crystal & space group & system & observed & functional & remark & result \\
\hline
monoclinic Pb2CdS2Se & #12 & - & - & GGA-PBEsol & doubtful: the gap is so narrow that the bands may be inverted & orientationally averaged effective hole mass (harmonic average) 0.204 m₀ \\
tetragonal HfCo2Al5 & #139 & - & - & PET-OMat-S (machine-learned potential) & - & bulk modulus 126 GPa \\
α-B & #166 & -1.6% axial strain in the [11-20] direction & unstrained B (phase not stated): band gap 1.45 eV & HSE06 hybrid DFT & - & calculated bandgap energy 1.89 eV \\
monoclinic Cu2CdIn2Se5 & #8 & -1.6% (001) biaxial strain & - & r2SCAN meta-GGA & - & cell parameter a 21.30 Å; b-axis length 4.095 Å; lattice constant c 5.974 Å; crystallographic density D_x 5.719 g/cm^3; average nearest-neighbor distance 2.466 Å; d_min(In–first shell) 2.578 Å \\
orthorhombic Hf4TiMo & #38 & P = 2 GPa & - & r2SCAN meta-GGA & - & longest Mo–neighbour distance in the first coordination sphere 2.927 Å; dilatation ΔV/V -1.603 % \\
Mo3GeSi5 & I4mm & +2% biaxial strain in the (110) plane & - & HSE06 hybrid DFT & - & density of states N(E) averaged over approximately E_F ± 0.2 eV 0.048 states/eV per atom \\
trigonal VPt2S2Se4 & #164 & spin-polarized, FM & - & TM & - & density of states N(E) averaged over approximately E_F ± 0.4 eV 0.448 states/eV per atom; electron spin polarization in an energy window around E_F 63.53 %; maximum atom-resolved spin moment 1.481 Bohr magnetons \\
trigonal V2TeSe6 & #162 & using the Sn2TeSe6 cell parameters & - & PBEsol+SOC & - & calculated bandgap energy 0.00 eV \\
Ir3Co4 & R3m & +1% uniaxial strain along [1-100] & - & HSEsol & - & calculated bandgap energy 0.00 eV \\
orthorhombic ScGe2 & #63 & -2.4% (001) biaxial strain & - & HISS & - & density of states N(E) averaged over approximately E_F ± 0.2 eV 0.274 states/eV per atom; E(ε) − E(0) 11.79 meV/atom; average in-plane stress (tensile positive) -4.718 GPa \\
tetragonal V5RuFe4 & #123 & - & - & GGA-PBEsol & - & density of states N(E) averaged over approximately E_F ± 0.2 eV 1.284 states/eV per atom; electron spin polarization in an energy window around E_F 52.09 %; maximum atom-resolved spin moment 1.109 Bohr magnetons \\
tetragonal scheelite BiVO4 & I41/a & -1% uniaxial strain along [001] & - & HSE06 hybrid DFT & - & mean transverse normal strain 0.300 % \\
tetragonal ordered Mg0.25Cd0.25Zn0.5Te & #119 & - & - & GGA-PBEsol & - & atomic volume 24.7 Å^3/atom \\
rhombohedral Hf2Ti2NbN5 & #166 & - & - & optB86b-vdW & - & density of states N(E) averaged over approximately E_F ± 0.2 eV 0.356 states/eV per atom \\
cubic RhIn2 & #225 & - & - & PET-OMat-S (machine-learned potential) & - & formation energy per atom -0.29 eV per atom \\
monoclinic CuAgAl2S3Te & #8 & - & - & vdW-DF & doubtful & orientationally averaged effective hole mass (harmonic average) 0.618 m₀ \\
tetragonal CoPt3 & #139 & - & Co0.25Pt0.75 (Pm-3m): saturation moment per atom 0.61 μB & HISS & - & net spin moment 0.94 Bohr magnetons per atom \\
monoclinic In3GaAl2As6 & #8 & ε_biax = +2.4% in the (001) plane, all other strains zero & - & r2SCAN meta-GGA & - & electron effective mass m* 0.04 m₀ \\
NbWSe5 & P21/m & +2.4% biaxial strain in the (100) plane & - & r2SCAN+rVV10 & - & atomic volume 22.5 Å^3/atom \\
tetragonal SrMnP & #129 & - & - & HSE06 hybrid DFT & - & net spin moment 1.34 Bohr magnetons per atom \\
rhombohedral ordered Sr0.5Ca0.5SO4 & #148 & -0.8% axial strain in the [0001] direction & - & LAK & - & orientationally averaged effective hole mass (harmonic average) 2.928 m₀ \\
orthorhombic Ti3NbCN2 & #44 & using the Hf3NbCN2 cell parameters & - & GGA-PBEsol & - & density of states N(E) averaged over approximately E_F ± 0.2 eV 0.637 states/eV per atom \\
tetragonal Hg2Zn5Te7 & #119 & - & - & GGA-PBEsol & - & orientationally averaged effective hole mass (harmonic average) 0.115 m₀; Voigt–Reuss–Hill shear modulus 20.43 GPa; Young's modulus E in the Hill approximation 53.64 GPa; C11 79.55 GPa; C12 23.91 GPa \\
tetragonal EuOBr & #129 & +0.8% axial strain in the [001] direction & - & r2SCAN+D3(BJ) & - & density of states N(E) averaged over approximately E_F ± 0.2 eV 0.449 states/eV per atom; electron spin polarization in an energy window around E_F 99.94 %; maximum atom-resolved spin moment 5.934 Bohr magnetons; E(ε) − E(0) -0.019 meV/atom; σ_uniaxial (tensile > 0) 0.139 GPa \\